r2SCAN+rVV10 run on Rb4Cu2Fe4O9 [P-1] finished: maximum on-site magnetic moment = 3.49 μ_B, spontaneous magnetization = 0.00 T, E(lowest non-FM order) − E(FM) = -435 meV per magnetic atom
r2SCAN+U+rVV10 run on Ag3FeCl6 [#146] finished: net spin moment = 0.00 μ_B/atom
r²SCAN run on UNi2 [#227] finished: calculated density = 13.67 g/cm³, ΔE vs. competing phases = 55 meV atom⁻¹, cohesive energy = 5.13 eV/atom, D(EF) = 0.74 per eV per atom; vs experimental value: UNi2 (C14, P63/mmc): density = 13.46 g/cm³
r²SCAN run on BiO2 [#33] finished: mean atomic volume = 14.8 Å³ per atom; vs experimental value: BiO2 (P21/m): volume = 23.80 Å³/atom (298 K, diffraction)